Computed values

Q: What does Ziman's formula (on r2SCAN's electron-phonon coupling, with PBEsol's spin-orbit correction) give for Zr$_{3}$Te$_{2}$ (space group I4/mmm)?
A: The rise of the phonon-limited resistivity with temperature at 300 K in r2SCAN, with any correction for spin-orbit coupling is 0.350 % per K.

Task: estimate the DFT (r2SCAN) result for CaNiPd$_{3}$O$_{8}$ (space group R-3m).
Answer: bulk modulus 86 GPa

Task: estimate the DD-RSH-CAM with spin-orbit coupling result for CuAlSeS (space group I2$_{1}$2$_{1}$2$_{1}$).
Answer: calculated band gap 3.3 eV

Task: estimate the r2SCAN+U, with HSE06's ε∞ result for Gd$_{2}$W$_{4}$O$_{15}$ (space group P2$_{1}$/c).
Answer: highest vibration at Γ, with the longitudinal shift 1012 cm⁻¹ and largest principal refractive index 1.80

Q: What does DFT (r2SCAN) give for Y$_{4}$TiN$_{4}$ (space group I4/m)?
A: The volume is 15 Å³ per atom.

Q: What does r2SCAN+rVV10 give for GaAlS$_{3}$ (space group Cc)?
A: The volume is 21 Å³ per atom.

Q: What does DFT (r2SCAN) give for Ti$_{2}$TlC MAX phase?
A: The shear modulus is 97 GPa and the Young's modulus is 234 GPa.

Q: What does r2SCAN+U give for WGaSr3O7 (space group I4mm)?
A: The net magnetic moment is 0.0 μB per atom.

Q: What does DFT (r2SCAN) give for Y$_{6}$AlSi$_{2}$ (space group Immm)?
A: The net magnetic moment is 0.0 μB per atom.

Q: What does the Boltzmann equation for a metal (r2SCAN, scaled by Ziman's formula, with PBEsol's spin-orbit correction) give for Y$_{3}$Pd$_{2}$Au$_{3}$ (space group P4/mmm) (spin-orbit: if heavy)?
A: The phonon-limited resistivity at 77 K by Ziman's formula in r2SCAN, with any correction for spin-orbit coupling is 4.07 μΩ cm.

Task: estimate the DFT (r2SCAN) result for the W$_{5}$Ge$_{3}$(100) surface (space group I4/mcm).
Answer: work function 4.2 eV

Task: estimate the DFT (r2SCAN) result for ScAgSn (space group Ima2).
Answer: volume 21 Å³ per atom
Measurements on it find a volume of 20.96 Å³/atom (293 K, diffraction).

Q: What does DFT (r2SCAN) give for Y2CoSi2 (space group C2/m)?
A: The spin polarisation of the current, negative for the minority spin is 18 %, the lowest plasma frequency of any direction is 1.64 eV, the highest plasma frequency of any direction is 2.51 eV, the resistivity times mean free path is 29.6 10⁻¹⁶ Ω m², the resistivity times mean free path, along the best axis is 23.6 10⁻¹⁶ Ω m² and the resistivity times mean free path, along the worst axis is 51.7 10⁻¹⁶ Ω m².

Q: What does r2SCAN+rVV10 give for the MgCd$_{2}$S$_{3}$(100) surface (space group Cmc2$_{1}$)?
A: The ionization potential is 6.7 eV.

Q: What does DFT (r2SCAN) give for BeHgSi2Sb4 (space group I-4)?
A: The bulk modulus is 57 GPa.

Q: What does r2SCAN+U give for NaMn$_{3}$(CO$_{3}$)$_{4}$ (space group P-1) (temperature: 300)?
A: The share of the heat-carrying phonons' scattering that is by four-phonon collisions at 300 K by the Boltzmann equation in r2SCAN+U is 10.9 % and the free path beyond which half of the heat is carried at 300 K by the Boltzmann equation in r2SCAN+U is 14.4 nm.

Task: estimate the DFT (r2SCAN) result for Cu2BeSnS4 (space group I-42m).
Answer: electronic permittivity 8.85

Q: What does PBEsol, for the best-conducting or the mean polarisation give for Ti$_{4}$CO$_{5}$ (space group C2/m) (wavelength: 633, thickness: 10) (remark: above a zero of ε1 at 1.43 eV that is too damped to count)?
A: The energy of the lowest plasmon for the best-conducting or the mean polarisation is 12.01 eV.

Q: What does Meep, on r2SCAN with the gap of HSE06 give for Na$_{5}$Gd$_{4}$Si$_{4}$O$_{16}$F (space group I-4)?
A: The wire-grid extinction ratio at 193 nm is 0.4 dB and the wire-grid transmittance at 193 nm is 93 %.

Q: What does DFT (r2SCAN) give for kesterite Ag$_{2}$FeSnS$_{4}$?
A: The Debye mean of the sound speeds is 2.06 km/s, the highest sound speed in any direction is 4.41 km/s, the lowest sound speed in any direction is 1.39 km/s, the acoustic impedance of a polycrystal is 19.6 MRayl and the least lattice thermal conductivity at 300 K by Cahill's model is 0.51 W/(m K).

Task: estimate the DFT (r2SCAN) result for NaHgIn (space group Pnma).
Answer: net magnetic moment 0.0 μB per atom

Q: What does r2SCAN+rVV10 give for BaSn$_{2}$Bi (space group Cm)?
A: The density is 7.47 g/cm³, the energy above competing phases is 33 meV/atom, the cohesive energy is 3.47 eV/atom and the states at Fermi level is 0.45 per eV per atom.

Task: estimate the DFT (r2SCAN) result for tetragonal SiS$_{2}$ (space group I-42d).
Answer: bulk modulus 30 GPa

Task: estimate the isotropic Eliashberg theory in r2SCAN result for Ti4CO (space group I-4m2).
Answer: superconducting temperature by isotropic Eliashberg theory in r2SCAN 1.6 K